At the HSE06 level, a (0001)-oriented surface of rhombohedral Nb3W in R-3m, rhombohedral (4.6-Å-thick slab) shows a theoretical band gap of 0.00 eV.

According to PET-OMat-S (machine-learned potential), In6AlN7 in R3m has an elastic modulus C44 of 51.40 GPa, a Voigt-Reuss-Hill Poisson ratio ν_VRH of 0.298 and a theoretical Vickers hardness (H_v, empirical model) of 8.875 GPa.

At the HSE06 level, a (001)-oriented surface of monoclinic CsZnBr3 in C2/m, monoclinic (11.6-Å-thick slab) shows a theoretical band gap of 5.28 eV.

According to MGGAC, K2IrCl2Br4 in C2/m has a DOS within ~0.2 eV of E_F of 0.453 states/eV per atom, a spin polarization near the Fermi level of -98.98 % and a maximum atom-resolved spin moment of 0.624 μB.

According to optPBE-vdW, a (110)-oriented surface of tetragonal Ta5Nb4Pd in P4/mmm, tetragonal (9.3-Å-thick slab) has a DOS within ~0.2 eV of E_F of 1.108 states/eV per atom.

According to r2SCAN, Au substituting for Ni in NiCuGa4 in Fmmm (1 in 4) has a DOS within ~0.4 eV of E_F of 0.389 states/eV per atom.

At the PBEsol+D3(BJ) level, triclinic Cd4Zn2STe5 in P1, triclinic shows a theoretical width of the largest electronic gap close to E_F of 0.638 eV and a theoretical electronic gap between occupied and empty levels of 0.638 eV.

According to PBEsol, a neutral O interstitial in InGa3Al3Sb7 in P1 (28-atom cell, from the pure elements) has a defect formation enthalpy ΔH_f of -2.09 eV.

According to r²SCAN+D3(BJ), monoclinic PVS4 in C2/m, monoclinic has a DOS within ~0.4 eV of E_F of 0.330 states/eV per atom, a spin polarization near the Fermi level of 85.95 % and a maximum atom-resolved spin moment of 1.798 μB.

According to DD-RSH-CAM, the Bi_In defect in pyrochlore In2Si2O7 (on 1 of 8 sublattice sites) has a theoretical width of the largest electronic gap close to E_F of 4.580 eV and a theoretical electronic gap between occupied and empty levels of 4.580 eV.

At the r2SCAN level, a (10-11)-oriented surface of rhombohedral Ru6Pt in R-3m, rhombohedral (9.3-Å-thick slab) shows a mean nearest-neighbour distance of 2.582 Å, a z_max − z_min of the slab's atomic positions of 8.583 Å and a minimum interatomic distance of 2.542 Å.

At the vdW-DF3-opt2 level, the Be_Al defect (site 1 of 2) in D022 TaAl3 (Be doping level: 3.7%) shows a DOS within ~0.4 eV of E_F of 0.208 states/eV per atom.

According to HISS, a (100)-oriented surface of orthorhombic Ba2TaAs3 in Cmcm, orthorhombic (19.2-Å-thick slab) (remark: doubtful) has a DOS within ~0.2 eV of E_F of 0.243 states/eV per atom.

According to PBEsol, a (010)-oriented surface of monoclinic ordered In0.8Al0.2As0.6Sb0.4 in Cm, monoclinic (4.4-Å-thick slab) has an ionisation energy of 5.09 eV.

At the PET-OMat-S (machine-learned potential) level, monoclinic Ca4AgPd3Zn2 in C2, monoclinic shows a compression modulus of 54 GPa.

According to r2SCAN, a vanadium dopant on a cadmium site in wurtz-stannite Ag2CdSiS4 (on 1 of 4 sublattice sites) has an energy of substitution of 0.12 eV.

At the HSE06 level, the neutral Zr_Co defect in cubic ZrNbCo4 in F-43m, cubic (relative to the pure elements, supercell of 24 atoms) (remark: doubtful: it includes the strain energy of another functional's geometry) shows a defect formation enthalpy ΔH_f of 0.98 eV.

According to AM05, the (101) surface of Zr4FeAg in P4/mcc (8.4 Å film) has a DOS within ~0.2 eV of E_F of 1.130 states/eV per atom.

According to rev-vdW-DF2, a neutral Ge vacancy in BaAg2GeS4 in I222 (32-atom cell, from the pure elements) (remark: doubtful: it includes the strain energy of another functional's geometry) has a defect formation enthalpy ΔH_f of 3.60 eV.

According to HISS, monoclinic Sr2MgTeO6 in C2/m, monoclinic has a theoretical width of the largest electronic gap close to E_F of 6.109 eV and a theoretical electronic gap between occupied and empty levels of 6.109 eV.

According to MS-B86bl, a (100)-oriented slab of CaAu2GaAl (~8 Å thick, outermost Al replaced by Zn) has a workfunction of 3.60 eV.

According to PBEsol+SOC, NiFe in I41/amd has a total magnetic moment per atom of 1.66 μB/atom. As measured, Fe0.5Ni0.5 (alloy, Fm-3m) has a saturation moment per atom of 1.65 μB (magnetisation).

According to PBEsol, a (11-20)-oriented surface of trigonal CsMnVCl6 in P312, trigonal (6.3-Å-thick slab) has an electron affinity of 4.88 eV.

At the HSE06 level, the (110) surface of Zr5C2N3 in I4/mmm (6.9 Å film) shows a theoretical band gap of 0.00 eV.